PtCo3Si4 [Amm2], +1.12% shear strain between [100] and [001]
functional: PBEsol
average nearest-neighbor distance: 2.333 Å
shortest Si nearest-neighbour distance: 2.300 Å
longest Si bond length in the first coordination shell: 2.830 Å

HgSiBi$_2$ [#156], under 4.5 GPa
functional: revPBE
theoretical band gap: 0.00 eV

orthorhombic SiSe2 [Ibam]
functional: r2SCAN+rVV10
orientationally averaged effective hole mass (harmonic average): 1.276 mₑ

In$_2$YAlN$_4$ [#156]
functional: HSEsol
theoretical band gap: 1.61 eV

Pb$_2$CuHgO$_4$ [#123]
functional: r²SCAN
enthalpy of formation: -0.82 eV per atom

MgCdS$_2$ [#166]
functional: PBE+SOC
CBM effective mass: 0.29 mₑ

La$_3$Si$_2$N$_3$O$_4$ [#71], (001) in-plane biaxial strain of +1.5%
functional: vdW-DF-cx
average volume per atom: 11.9 Å^3/atom

AlB2-type holmium diboride, (0001) in-plane biaxial strain of +1%
functional: PBE
magnetic moment per atom: 1.26 μB per atom
measured: HoB2 (P6/mmm): net moment = 3 μB/atom (in a field of 5 T, at 2 K, by magnetisation, on a single crystal)

PbGa$_2$H$_2$ [#164]
functional: PET-OMat-S (machine-learned potential)
second-order elastic constant C$_{44}$: 17.94 GPa
VRH Poisson's ratio: 0.383
isotropic aggregate V$_P$: 2.744 km/s
aggregate shear-wave velocity V$_S$: 1.195 km/s
Debye temperature from elastic wave velocities: 158.6 K

La$_8$CoNi$_3$O$_{17}$ [#5]
functional: PBE+U
maximum local spin moment: 1.700 Bohr magnetons

RuWO5 [I4mm]
functional: r²SCAN
magnetic moment per atom: 0.21 μB per atom

Ti$_5$SnN$_6$ [#12]
functional: PBE
incompressibility: 231 GPa

rutile germanium oxide
functional: HSE06
theoretical band gap: 3.69 eV
measured: band gap = 4.68 eV (rutile, 10 K, optical absorption)

CsLaCl$_4$ [#166], under 6 GPa
functional: rSCAN
theoretical minimum direct band gap: 4.975 eV

inverse perovskite Ba$_3$PbO [#221]
functional: revTPSS
average volume per atom: 32.7 Å^3/atom
measured: volume = 32.54 Å³/atom (diffraction)

Sc$_5$Al$_3$N$_8$ [#6]
functional: vdW-DF-C09
remark: doubtful: it includes the strain energy of another functional's geometry
enthalpy of formation: -2.08 eV per atom